Calculations on a (001) slab of orthorhombic chromium monoboride (10.1 Å film) with CHGNet 0.3.0 (machine-learned potential) yield a surface energy σ of 2.23 J/m^2. Calculations on AlGaN2 (P-4m2) with PET-OMat-S (machine-learned potential) yield an E_f of -0.98 eV per atom. With PBE, we obtain for VCoSi (F-43m) (remark: doubtful) a total (electronic + ionic) dielectric constant of 43.6. Calculations on a B substitutional on C (site 3 of 4) in Si2CGe (P3m1) (1 in 12) with GFN1-xTB (tight binding) yield a density of electronic states g(E) within roughly 0.4 eV on either side of the Fermi level of 0.123 states/eV per atom. Calculations on Nb4C3N2 (C2/m) with PBE yield a density of electronic states g(E) within roughly 0.4 eV on either side of the Fermi level of 0.229 states/eV per atom. Calculations on the (010) surface of MnRuP2 (Pmc21) (6.1 Å film) with r2SCAN+rVV10 yield a density of electronic states g(E) within roughly 0.2 eV on either side of the Fermi level of 0.583 states/eV per atom, a spin polarization around the Fermi energy of -25.40 % and a largest atomic spin magnetic moment of 2.470 μB. With PBE+D3(BJ), we obtain for a sheet of ScSbSe2Te (R3m) (1 layer) a theoretical E_g^dir of 0.610 eV. Calculations on a (010) slab of gallium sesquitelluride (Ga2Te3) (Cc) (6.4 Å film) with PET-MAD-S 1.6 (machine-learned potential) yield a surface energy σ of 0.28 J/m^2. Calculations on InGa3C6N12 (R3) with PBE+D4 (remark: doubtful: it includes the strain energy of another functional's geometry) yield a Ga2C3N6–In2C3N6 mixing energy (R-3c endmembers as reference) of 9.201 meV/atom. With LDA, we obtain for an atomically thin sheet of MoWS4 (C2/m) (2 layers) an ionization potential of 5.58 eV. Calculations on a sheet of ZrTe5 with PBE (remark: doubtful: the k-points may have missed a band edge, or a crossing of bands) yield an ionization potential of 4.52 eV. Calculations on 1T-SnSe2 (P-3m1) with PBE+D3(BJ) yield an E_f of -0.37 eV per atom. As measured, SnSe2 (P-3m1) has a formation enthalpy of -121.34 kJ/mol. With PET-OMat-S+D3(BJ) (machine-learned potential), we obtain for Cu substituting for Zn (site 1 of 2) in MgZn2S3 (R3m) (1 in 8) a substitution energy of 1.73 eV. Calculations on Ga5P2As3 (Imm2) with PBEsol yield a volume per atom of 21.6 Å3/atom. With MACE-MPA-0 (machine-learned potential), we obtain for a (100) slab of dilithium cyanamide (Li2CN2) (I4/mmm) (3.7 Å film) a surface energy σ of 0.49 J/m^2. With LDA, we obtain for a (001) slab of Al4GeO8 (C2/m) (7.6 Å film) (remark: doubtful: it includes the strain energy of another functional's geometry) a surface energy σ of 1.74 J/m^2. Calculations on a (110) slab of zincblende gallium bismide (4.5 Å film) with r2SCAN+rVV10 (remark: doubtful: it includes the strain energy of another functional's geometry) yield a surface energy σ of 0.44 J/m^2. With r2SCAN, we obtain for neutral N at an interstitial site in anduoite (ruthenium diarsenide) (24-atom cell) a net spin magnetic moment per cell of 1 μB and a largest atomic spin magnetic moment of 0.275 μB. With r2SCAN, we obtain for a (100) slab of rutile-type silicon(IV) oxide (12.6 Å film) a theoretical energy gap of 5.57 eV. Measurements on bulk SiO2 (P42/mnm) find an optical gap of 8.75 eV (single crystal, 290 K, optical absorption threshold). With PBE, we obtain for a (11-20) slab of Al5P3Sb2 (R3m) (6.1 Å film) a surface energy σ of 0.64 J/m^2. With PET-OMat-S (machine-learned potential), we obtain for a neutral N-site vacancy (next to 2 Hf and 4 Ti) in HfTiN (Cmmm) (24-atom cell, from the pure elements) an energy of formation of 4.19 eV. Calculations on TiMoWNiGe8 (Pm) with LAK (remark: doubtful: it includes the strain energy of another functional's geometry) yield a TiMo2NiGe8–TiW2NiGe8 mixing energy (Pm endmembers as reference) of -1.091 meV/atom. Calculations on an Au substitutional on Ni in Co3NiSi4 (R3) (1 in 4) with PBE yield an a-axis length of 6.330 angstrom, a lattice parameter c of 7.810 angstrom, a ⟨d⟩ from the doped site to its 13 NNs of 2.647 angstrom and a volumetric strain based on volume per atom of 2.749 %. With PBEsol, we obtain for a P substitutional on S in a sheet of indium(II) sulfide (InS) (25% P) (remark: doubtful) a net spin magnetic moment per cell of 0.361 μB and a largest atomic spin magnetic moment of 0.067 μB.